1. A15 V3Ir: LDA cell volume per atom 12.9 Å3/atom [lab value: volume 13.70 Å³/atom (diffraction)]
2. Mg-Li-Ir-In compound Mg2LiIr3In2 [#115]: r2SCAN+rVV10 DOS(E_F) 0.238 states/eV per atom
3. SbTaP2I2 [#187]: PBE+D3(BJ) enthalpy of formation -0.20 eV per atom
4. InBN2 [#189]: LDA theoretical band-gap energy 0.94 eV
5. Mg2TiGeO6 [#146]: SevenNet-l3i5+D3(BJ) (machine-learned potential) elastic tensor component C44 76.06 GPa, Poisson's ratio from the Hill-averaged bulk and shear moduli 0.293, longitudinal sound velocity v_l (polycrystalline) 8.112 km s⁻¹, transverse sound velocity v_t of the polycrystalline aggregate 4.391 km s⁻¹, Debye temperature from elastic constants 674.9 K
6. TaNbP2 [Pc], Pc order with 38% unlike pairs: PET-OMAD-S (machine-learned potential) compression modulus 189 GPa
7. α-gallium: PBE cell volume per atom 20.3 Å3/atom [lab value: volume 19.59 Å³/atom (diffraction)]
8. Ni-Ga-Al compound Ni6GaAl [#123], P = 3 GPa: PBEsol ΔV/V_0 -1.405 %
9. zirconium chromium nitride (ZrCrN2) [#164]: MACE-MPA-0 (machine-learned potential) (remark: not the ground state) elastic tensor component C44 78.99 GPa
10. MgTa2O6 [P42/mnm], +1.6% uniaxial strain along [001]: SevenNet-0 (machine-learned potential) cell volume per atom 11.8 Å3/atom [lab value: unstrained MgTa2O6 (P42/mnm): volume 11.38 Å³/atom (diffraction)]
11. Mg3PAs [Pmm2], -3% biaxial strain in the (010) plane: PBEsol unit-cell parameter a 4.104 Å, lattice parameter b 4.408 Å, cell length c 6.013 Å, ρ_calc 2.729 g/cm^3, mean nearest-neighbour distance 2.567 Å, shortest bond length from As to its first coordination sphere 2.625 Å
12. strontium cobalt germanide (SrCo2Ge2) [#139]: PBE electronic density of states near the Fermi level (within about 0.2 eV) 0.486 states/eV per atom
13. tantalum zirconium nitride (TaZr2N3) [#139], uniaxial strain ∥ [100]: +3%: PET-MAD-S 1.6 (machine-learned potential) cell volume per atom 11.8 Å3/atom
14. Pb6C5Ge [Cm]: PET-OMat-S (machine-learned potential) minimum optical phonon frequency ω_min at the Γ point (imaginary modes negative) 41.48 1/cm
15. Mn-Fe-Ni compound Mn2FeNi [#99]: revPBE (remark: doubtful) electronic density of states near the Fermi level (within about 0.2 eV) 1.074 states/eV per atom, mean Fermi speed 3.081 10⁵ m/s, spin polarisation near the Fermi level 19.79 %, maximum site-projected spin moment 1.895 Bohr magnetons
16. lanthanum palladium platinum silicide (La2PdPtSi4) [#38]: MACE-MPA-0 (machine-learned potential) (remark: without LO-TO splitting) highest phonon wavenumber at q = 0 (without LO–TO splitting) 343 1/cm
17. AlBPSb [#160]: PET-OMAD-S (machine-learned potential) Hill shear modulus 52.26 GPa, modulus of elasticity (Hill average) 130.6 GPa, elastic tensor component C11 163.2 GPa, elastic tensor component C12 51.98 GPa, elastic tensor component C13 38.05 GPa, elastic tensor component C33 200.8 GPa
18. copper indium scandium oxide (Cu2InScO4) [#164]: PBE0 theoretical E_g (direct) 3.912 eV
19. indium gallium copper oxide (InGaCuO4) [#160]: PBE magnetic moment per atom 0.14 μB/atom
20. yttrium gallium aluminum nitride (Y2GaAlN4) [#25]: PBE enthalpy of formation -1.03 eV per atom
21. L12 Ni3Au: LDA minimum optical phonon frequency ω_min at the Γ point (imaginary modes negative) 143.4 1/cm
22. AlB2-type NbB2 [P6/mmm]: PBE unit-cell parameter a 3.106 Å, cell length c 3.327 Å, ρ_calc 6.842 g/cm^3, mean nearest-neighbour distance 2.011 Å [lab value: a = 3.09, c = 3.31 Å (C32), density 7 g/cm³ (ε, hexagonal, theoretical density from lattice)]
23. MgCdSSe [#156]: PBEsol minimum optical phonon frequency ω_min at the Γ point (imaginary modes negative) 47.73 1/cm, average high-frequency dielectric constant 5.426
24. Ta3AlC2 MAX phase, under biaxial strain of +2% in the (0001) plane: PBEsol unit-cell parameter a 3.139 Å, cell length c 18.84 Å, ρ_calc 12.27 g/cm^3, mean nearest-neighbour distance 2.303 Å, shortest bond length from Al to its first coordination sphere 2.845 Å, longest center-to-vertex distance in the Al coordination polyhedron 3.139 Å [lab value: unstrained Ta3AlC2 (P63/mmc): a = 3.09, c = 19.16 Å, density 12.2 g/cm³ (theoretical density from lattice parameters)]